First-principles data

Q: What does PBE+U give for PbFeO(BO3) in Pnma?
A: The spin moment of Fe is 3.85 μB.

As measured, NdFeO3 (Pnma) has an ordered moment of 4.6 μB (orthorhombic perovskite, for Fe, neutron diffraction).
Task: estimate the r2SCAN+U result for NdFeO3 in Pnma (remark: 4f moments left out).
Answer: spin moment of Fe 3.93 μB

In the lab, ZnFe2O4 (Fd-3m) shows an ordered moment of 4 μB (for Fe, 4.2 K).
Q: What does revPBE give for spinel ZnFe2O4?
A: The spin moment of Fe is 3.69 μB and the spin moment of O is 0.08 μB.

Task: estimate the BLYP result for L21 Fe2VSn.
Answer: spin moment of Fe 1.57 μB and spin moment of V 0.00 μB

In experiments on FeF2 (P42/mnm), the ordered moment is 3.93 μB (rutile, single crystal, for Fe, high-energy nonresonant magnetic x-ray diffraction).
Q: What does PBE+U give for rutile FeF2?
A: The spin moment of Fe is 3.43 μB.

Q: What does revPBE give for FeSi2 in Cmce?
A: The spin moment of Fe is 0.00 μB.

As measured, SrFe2As2 (I4/mmm) has an ordered moment of 0.94 μB (for Fe).
Task: estimate the DFT (LDA) result for SrFe2As2 in I4/mmm.
Answer: spin moment of Fe 0.00 μB

Experiment gives FeSb2O4 (P42/mbc) an ordered moment of 3.8 μB (for Fe, 4.2 K).
Task: estimate the PBE+U result for schafarzikite (FeSb2O4).
Answer: spin moment of Fe 3.44 μB

As measured, FeGe (P6/mmm) has an ordered moment of 1.7 μB (hexagonal, for Fe, neutron diffraction).
Task: estimate the r2SCAN+D4 result for hexagonal FeGe.
Answer: spin moment of Fe 2.30 μB

Task: estimate the MS2 result for chalcopyrite AgFeSe2.
Answer: spin moment of Fe 3.33 μB

In the lab, Fe3P (I-4) shows an ordered moment of 1.25 μB (for Fe, neutron diffraction).
Task: estimate the rVV10 result for schreibersite (Fe3P).
Answer: spin moment of Fe 2.15 μB

Experimentally, CuFeO2 (R-3m) has an ordered moment of 4.4 μB (for Fe, by neutron diffraction).
Q: What does revPBE+D3 give for rhombohedral CuFeO2?
A: The spin moment of Fe is 3.60 μB.